We ran r2SCAN on cubic NaCuTe [F-43m] and found that its E_form is -0.51 eV/atom.
When hexagonal Sr2HfGeO6 [P6_3/mmc] is calculated with r2SCAN+rVV10, the E_form is -3.12 eV/atom.
When rhombohedral Lu3Ni2 [R-3] is calculated with r2SCAN, the calculated band-gap energy is 0.00 eV.
We ran PBE on YPtAl [Pnma] and found that its atomic volume is 19.9 Å^3/atom.
When rhombohedral NaPt2Se3 [R-3m] is calculated with r2SCAN+rVV10, the E_form is -0.63 eV/atom.
When tetragonal SrLa2Ti2O7 [I4/mmm] is calculated with r2SCAN, the E_form is -3.44 eV/atom.
When tetragonal Li2MnCl4 [I4/mmm] is calculated with r2SCAN+U+rVV10, the max. atomic moment is 4.44 Bohr magnetons, the J_s is 0.00 T and the lowest energy among non-FM spin configurations, referenced to FM is -30 meV per magnetic atom.
When orthorhombic LaPtZn [Pnma] is calculated with r2SCAN, the E_form is -0.97 eV/atom.
When hexagonal Pd6In2B [P-62m] is calculated with r2SCAN, the bulk elastic modulus is 152 GPa.
In the lab, LaPt2B (P6222) shows a volume of 17.38 Å³/atom (diffraction). We ran PBE on hexagonal LaPt2B [P6_222] and found that its atomic volume is 17.9 Å^3/atom.
When trigonal NaLiMnO2 [P3m1] is calculated with r2SCAN, the atomic volume is 11.1 Å^3/atom.
We ran r2SCAN on triclinic K2SbAs3Te2 [P-1] and found that its ρ is 4.15 g/cm3, its formation energy with respect to competing phases is 28 meV/atom and its E_coh per atom is 2.70 eV/atom.
We ran a learned potential, on a structure that the potential relaxed and DFT didn't on orthorhombic Ba2Fe3As4 [Pmmm] and found that its volume of the MLFF-optimized structure without DFT optimization is 21.68 Å^3/atom, its E_f (MLIP energy and geometry, not DFT-relaxed) is -0.600 eV/atom and its ML-potential decomposition energy (negative if stable, structure relaxed by the potential and not by DFT) is 80 meV/atom.
We ran r2SCAN+U on triclinic AgMnF6 [P-1] (element: Li) and found that its V_avg for Li intercalation is 5.24 V and its theoretical specific capacity for lithium insertion is 94 mAh/g.
We ran HSE06 on IrTe6Cl3 [R-3c] and found that its calculated smallest direct band-gap energy E_g,dir is 0.83 eV.
We ran r2SCAN on trigonal LiTiTe2 [P-3m1] (remark: the magnetic order is undecided) and found that its max. atomic moment is 0.93 Bohr magnetons, its J_s is 0.12 T, its abs((N_↑ − N_↓)/(N_↑ + N_↓)) at E_F is 100 % and its lowest energy among non-FM spin configurations, referenced to FM is 2 meV per magnetic atom.